According to r2SCAN+rVV10, MnCPH₆Cl₃ in P1 has a volume of 14.3 Å³ per atom.
According to r2SCAN+rVV10, La6AuAs5 in C2/m has a volume of 29.4 Å³ per atom.
At the r2SCAN+rVV10 level, Rb3KU2Te6 in C2/m shows a volume of 39.8 Å³ per atom.
According to r²SCAN, Er₃NiGaS₇ (erbium nickel gallium sulfide) in P6₃ has a volume of 19.9 Å³ per atom.
According to r²SCAN, intermetallic Y₅Ir₂Bi in I4/mcm has a volume of 26.1 Å³ per atom.
At the r²SCAN level, K₃O₈P₂Y in P3̄m1 shows a volume of 15.0 Å³ per atom.
At the r²SCAN level, MgZrGe (magnesium zirconium germanide) in Pnma shows a volume of 18.9 Å³ per atom.
At the r²SCAN level, Y2FePtC in P4/mmm shows a volume of 17.9 Å³ per atom.
At the r²SCAN level, intermetallic Pt₃AuZn₆ in P2₁/m shows a volume of 14.5 Å³ per atom.
At the r2SCAN+rVV10 level, Br₅Cs₂P in I4mm shows a volume of 37.3 Å³ per atom.
According to r²SCAN, SrIrAlSi₂ (strontium iridium aluminum silicide) in I4̄m2 has a volume of 18.0 Å³ per atom.
According to r2SCAN+rVV10, CsRbAuBr in R3m has a volume of 43.2 Å³ per atom.
At the r2SCAN+rVV10 level, K₃Pb₂NpSe₆ (potassium lead neptunium selenide) in C2/m shows a volume of 30.2 Å³ per atom.
According to r²SCAN, GdHS in P6₃/mmc has a volume of 15.7 Å³ per atom.
According to r²SCAN, HfPdGe (hafnium palladium germanide) in P2₁/m has a volume of 16.8 Å³ per atom.
According to r2SCAN+rVV10, RbK₂Br₃ (rubidium potassium bromide) in Immm has a volume of 36.7 Å³ per atom.
According to r2SCAN+rVV10, LaNpBr₆ (lanthanum neptunium bromide) in P6̄ has a volume of 30.3 Å³ per atom.
At the r²SCAN level, intermetallic CaCoNi₂Ga₄ in R3̄m shows a volume of 15.6 Å³ per atom.
At the r2SCAN+U level, Mn₆(PO₄)₄·H₂O in Cc shows a volume of 11.5 Å³ per atom. In experiments on it, the volume is 11.43 Å³/atom (diffraction).
At the r2SCAN+rVV10 level, BNO₁₀Pb₆ in Pmmn shows a volume of 16.8 Å³ per atom. Measurements on it find a volume of 17.03 Å³/atom (293 K, diffraction).
At the r²SCAN level, CdF₃H in P2₁/c shows a volume of 10.9 Å³ per atom.
According to r²SCAN, intermetallic CaAu₂Zn₅ in Immm has a volume of 18.1 Å³ per atom.
At the r2SCAN+rVV10 level, TlPuS₂ (thallium plutonium sulfide) in P6₃/mmc shows a volume of 26.9 Å³ per atom.
According to r²SCAN, Sr₃Pt₄Si₄ (strontium platinum silicide) in Immm has a volume of 20.7 Å³ per atom.